We ran r²SCAN+U+rVV10 on K3CoBr5 (I4/mcm) and found that its average volume of potassium atoms by Bader partitioning is 21.8 Å³, its average volume of cobalt atoms by Bader partitioning is 13.6 Å³ and its average volume of bromine atoms by Bader partitioning is 40.1 Å³. We ran r²SCAN+rVV10 shifted to the HSE06 gap on C₁₄H₁₅N₅S₂ (P1̄) and found that its refractive index extrapolated to infinite wavelength is 1.88, its high-frequency relative permittivity is 3.53, its index of refraction at 589 nm is 1.97, its birefringence Δn at long wavelengths is 0.318, its Δn at 589 nm is 0.448 and its Abbe number is 9.0. We ran r2SCAN on intermetallic Au₃Zn₂Ga₂ (C2/m) and found that its volume per atom is 17.2 Å³ per atom. When intermetallic Ca₃Mg₂Ga₄ (C2/m) is calculated with r2SCAN, the real dielectric function ε_1(633 nm) is -1.8 and the imaginary dielectric function ε_2(633 nm) is 21. When Sr2LuPaO6 (P21/c) is calculated with r²SCAN shifted to the HSE06 gap, the refractive index extrapolated to infinite wavelength is 1.90, the high-frequency relative permittivity is 3.61, the index of refraction at 589 nm is 1.93, the birefringence Δn at long wavelengths is 0.015, the Δn at 589 nm is 0.016 and the Abbe number is 48. We ran r2SCAN on Ca₂V₂O₇ (calcium pyrovanadate) (P1̄) and found that its single-crystal elastic constant C45 is -4.4 GPa, its single-crystal elastic constant C46 is -3.6 GPa and its single-crystal elastic constant C56 is 0.0 GPa. We ran r2SCAN on intermetallic ErGa₂ (P6/mmm) and found that its volume per atom is 20.2 Å³ per atom. Experimentally, ErGa2 (P6/mmm) has a volume of 20.66 Å³/atom (diffraction). When BaSmFe₂O₅ (barium samarium iron oxide) (P4/mmm) is calculated with r2SCAN, the T_N (without 4f moments) is 562 K, the mean-field transition temperature T_MF without 4f moments is 863 K, the Weiss constant θ without 4f-electron moments is -175 K, the energy width of the spin-wave spectrum is 145 meV and the maximum magnon velocity is 27 km/s. We ran r2SCAN on Rb₂Co₂PdS₄ (rubidium cobalt palladium sulfide) (C2/m) and found that its 4p-projected electron count per Rb site in the occupied bands is 6.0, its occupied Rb 4p band center relative to the valence band maximum is -11.71 eV, its 3d-projected electron count per Co site in the occupied bands is 7.7, its occupied Co 3d band center relative to the valence band maximum is -1.79 eV, its 4d-projected electron count per Pd site in the occupied bands is 9.0 and its occupied Pd 4d band center relative to the valence band maximum is -3.18 eV. We ran r²SCAN+U on TlTi₂F₇ (thallium titanium fluoride) (Cmmm) and found that its size of the spin moment per titanium atom with spin-orbit interaction included is 0.73 μ_B. When SrGaSi (strontium gallium silicide) (Pmmm) is calculated with r2SCAN, the imaginary dielectric function ε_2 (interband only) at 0.5 eV is 6.7, the imaginary dielectric function ε_2 (interband only) at 0.75 eV is 14, the imaginary dielectric function ε_2 (interband only) at 1 eV is 15, the imaginary dielectric function ε_2 (interband only) at 1.25 eV is 9.9, the imaginary dielectric function ε_2 (interband only) at 1.5 eV is 6.1 and the imaginary dielectric function ε_2 (interband only) at 2 eV is 7.4. We ran r²SCAN+rVV10 on La₂SSeTe₄ (Amm2) and found that its single-crystal elastic constant C11 is 118 GPa, its single-crystal elastic constant C12 is 72.4 GPa, its single-crystal elastic constant C13 is 9.5 GPa, its single-crystal elastic constant C22 is 116 GPa, its single-crystal elastic constant C23 is 10.0 GPa and its single-crystal elastic constant C33 is 62.2 GPa.